Computed values

Formula; Space group; System; experiment; Method; Remark; Result
tetragonal Ba2Au4Ga3Sb; P-4m2, tetragonal; As_Sb, 1/4 substitution; -; r²SCAN; -; substitution energy 0.10 eV
rhombohedral MgPb2Sn2S5; R3m, rhombohedral; -; -; PBEsol; without LO-TO splitting; top optical phonon 272 cm-1
orthorhombic Ni5Ge (100) surface; Cmmm, orthorhombic; 3.5 Å thick film; -; HSE06; doubtful: the cells may be in different spin or electronic states, so their differences needn't come from the stated change; "density of states within about 0.2 eV of the Fermi level 0.242 states/eV per atom; spin polarisation near the Fermi level 27.18 %; largest spin moment on one atom 0.930 μB"
cubic FrCrN2; Fd-3m, cubic; Mn_Cr, 1/8 substitution; -; optB88-vdW; doubtful: it includes the strain energy of another functional's geometry; substitution energy 0.57 eV
monoclinic ordered Hf0.5Ti0.5NbO4; Pm, monoclinic; -; -; SOGGA; -; density of states within about 0.4 eV of the Fermi level 0.236 states/eV per atom
K2MgCoH6; P-3m1; -; -; HSE06; -; theoretical band gap 0.00 eV
triclinic ZnPS3; P-1, triclinic; 2D form, 2-layer-thick film; bulk ZnPS3 (C2/m): band gap 3.4 eV; TM; -; theoretical band gap 3.22 eV
triclinic HgZnCdSSe2; P1, triclinic; -; -; Stillinger-Weber (force field); -; elastic Debye temperature 241.5 K
L12 NbRu3; Pm-3m; Pb substituting for Nb, 1 in 8; -; r2SCAN-L; doubtful: it includes the strain energy of another functional's geometry; substitution energy 2.80 eV
AlB2-type YB2 (10-11) surface; -; 6.8 Å thick film; -; HSE12; doubtful; work function 3.39 eV
CaB2C2; I4/mcm; -; -; LDA; -; mean electron mass 0.64 m_e
tetragonal HfSnO4; I-4m2, tetragonal; -; -; HSE06; -; "theoretical widest gap near the Fermi level 4.898 eV; theoretical gap between filled and empty levels 4.898 eV"
tetragonal VRh6Ga; P4/mmm, tetragonal; Ag_Rh (next to 8 Rh and 4 V), 1/24 substitution; -; PBEsol; -; substitution energy 1.24 eV
Ga2Al4N3As3; P3m1; neutral As-on-N antisite (next to 4 Al), 36-atom cell, from the pure elements; -; optB88-vdW; doubtful: it includes the strain energy of another functional's geometry; defect formation energy 1.52 eV
tetragonal La2Ni3MnGe4; P-4m2, tetragonal; As_Ge (site 1 of 3), 1/16 substitution; -; r2SCAN+rVV10; -; substitution energy -0.42 eV
Rb2TeO2F4; I4/m; -; -; r2SCAN+D4; -; energy of formation -2.25 eV/atom